Computed values

## S2W, 2D sheet
PW91 results
calculated electronic band gap: 1.80 eV

## FeNi5O8 [R-3m, #166]
PBE+U results
formation energy per atom: -1.16 eV atom⁻¹

## Mn2O8SrV2 [R-3, #148]
PBE+U results
formation energy per atom: -2.51 eV atom⁻¹

## MgCu2-type BaPd2, (001) in-plane biaxial strain of +1.6%
PBEsol results
volume per atom: 21.1 Å³ per atom

## NaNbO3 [R3m, #160], (11-20) in-plane biaxial strain of +1.2%
HSE06@PBE results
calculated smallest direct gap: 5.201 eV
experiment: unstrained NaNbO3 (Pbcm): smallest direct gap 4.45 eV (295 K, spectroscopic ellipsometry)

## chalcopyrite As2CdSn
PET-OMat-S (machine-learned potential) results
Hill-averaged shear modulus GH: 19.11 GPa
Young's modulus E in the Hill approximation: 49.82 GPa
elastic constant C11: 57.19 GPa
elastic constant C12: 33.75 GPa
elastic constant C13: 35.17 GPa
elastic constant C33: 58.39 GPa
experiment: Young's modulus 75 GPa

## IrO4Rh [Pmn21, #31], +1.5% uniaxial strain parallel to [100]
MACE-MPA-0 (machine-learned potential) results
E(ε) − E(0): 2.643 meV per atom
uniaxial stress σ (positive in tension): 5.159 GPa

## WTiMo2Se8 [Pm]
rev-vdW-DF2 results
calculated electronic band gap: 0.00 eV

## GeSi [P-6m2, #187], (10-10) in-plane biaxial strain of -0.5%
Tersoff (force field) results
volume per atom: 21.1 Å³ per atom

## C2MoTa [P4/mmm, #123]
LDA results
mean density of states in a window of roughly ±0.2 eV centred on EF: 0.460 states/eV per atom
⟨vF⟩: 6.806 10⁵ m/s

## half-Heusler HfPtGe [F-43m]
r2SCAN results
volume per atom: 19.3 Å³ per atom

## Bi2TaSe3 [P3m1]
PBE results
remark: doubtful: it includes the strain energy of another functional's geometry
formation energy per atom: -0.22 eV atom⁻¹

## S8SiSn3 [R-3m, #166]
LDA results
electron band mass: 0.40 m_0

## Co2CuRu [Cm, #8], (100) in-plane biaxial strain of +3%
PBE results
lattice parameter along the a axis: 8.451 Å
lattice parameter b: 2.625 Å
c-axis length: 4.602 Å
volumetric mass density: 9.368 g/cm3
mean distance to the closest neighbouring atom: 2.520 Å
shortest center-to-vertex distance in the Cu coordination polyhedron: 2.555 Å

## Co3Cu3Fe2 [P4mm, #99], (001) in-plane biaxial strain of +3.6%
EAM (force field) results
volume per atom: 11.8 Å³ per atom

## L12 FePd3
PBE results
volume per atom: 14.7 Å³ per atom

## Na2O3Pt [Fddd, #70], (001) in-plane biaxial strain of -1%
WC results
electron band mass: 1.80 m_0

## HfSSe, 2D sheet, using the PtSSe cell parameters
PBE results
CBM depth below vacuum: 5.03 eV

## Ru2TaTi [P4/mmm, #123], using the TiWRu2 cell parameters
AM05 results
mean density of states in a window of roughly ±0.2 eV centred on EF: 0.766 states/eV per atom
⟨vF⟩: 4.200 10⁵ m/s

## Ca2O6SnTi [I4/m, #87]
rigid-ion Morse (force field) results
remark: without LO-TO splitting
top zone-centre optical mode: 889 1/cm

## NNb [Fm-3m, #225]
MACE-MPA-0 (machine-learned potential) results
Hill-averaged shear modulus GH: 63.73 GPa
Young's modulus E in the Hill approximation: 179.8 GPa
elastic constant C11: 635.3 GPa
elastic constant C12: 184.8 GPa
elastic constant C44: 17.09 GPa
experiment: shear modulus 165 GPa (Voigt average of elastic constants measured by neutron scattering), Young's modulus 360 GPa (cubic, 298 K), C11 608 GPa (295 K, neutron scattering), C12 134 GPa (295 K, neutron scattering), C44 117 GPa (295 K, neutron scattering)

## AlAs2In2Sb [I-4m2, #119], (001) in-plane biaxial strain of -3%
PBE results
volume per atom: 28.6 Å³ per atom

## WRuO4 [Cmmm], -2% biaxial strain in the (010) plane
PBE results
volume per atom: 10.7 Å³ per atom

## LaFeGe3 [I4mm]
rSCAN results
volume per atom: 18.7 Å³ per atom
experiment: volume 19.01 Å³/atom (295 K, diffraction)

## C2N2Nb3V [R3m, #160]
r2SCAN results
mean density of states in a window of roughly ±0.2 eV centred on EF: 0.501 states/eV per atom

## Al3As2Sb [P3m1, #156], (0001) in-plane biaxial strain of +0.5%
r2SCAN results
lowest Γ-point phonon frequency excluding acoustic modes (imaginary reported as negative): 39.83 1/cm

## AgAuHgS4Si [I-4, #82]
LDA results
formation energy per atom: -0.34 eV atom⁻¹

## 2H-GaSb, -1.5% uniaxial strain parallel to [0001]
vdW-DF-cx results
volume per atom: 29.3 Å³ per atom

## O6SnSr2Ti [P4/mmm, #123]
r2SCAN results
volume per atom: 12.7 Å³ per atom

## CsCl-type AuLi, strained +3% in shear between [001] and [110]
AM05 results
calculated electronic band gap: 0.00 eV

## TiV2 [Fd-3m, #227], +1.5% uniaxial strain parallel to [111]
PBEsol results
mean density of states in a window of roughly ±0.2 eV centred on EF: 2.547 states/eV per atom
E(ε) − E(0): -0.198 meV per atom
uniaxial stress σ (positive in tension): -0.102 GPa

## O5Ta2 [I4/mmm, #139]
r2SCAN results
remark: doubtful: it includes the strain energy of another functional's geometry
formation energy per atom: -2.94 eV atom⁻¹
experiment: O5Ta2 (phase not stated): formation enthalpy -486 kcal/mol (298 K)